| Formula | Space group | Theory | Remark | Formation enthalpy [eV atom⁻¹] | experiment |
|---|---|---|---|---|---|
| Ca1 Fe1 P2 Ru1 | #119 | MS-B86bl | - | -0.76 | - |
| Mn1 Zn13 | #12 | MACE-MPA-0 (machine-learned potential) | - | -0.02 | - |
| fluorite-type SiO2 | Fm-3m | r2SCAN+D3(BJ) | - | -1.78 | SiO2 (P3221): formation enthalpy -910.6 kJ/mol (298.15 K, CODATA key value) |
| Al4 Co1 Ni2 Pt1 | #107 | MS-B86bl | doubtful: it includes the strain energy of another functional's geometry | -0.75 | - |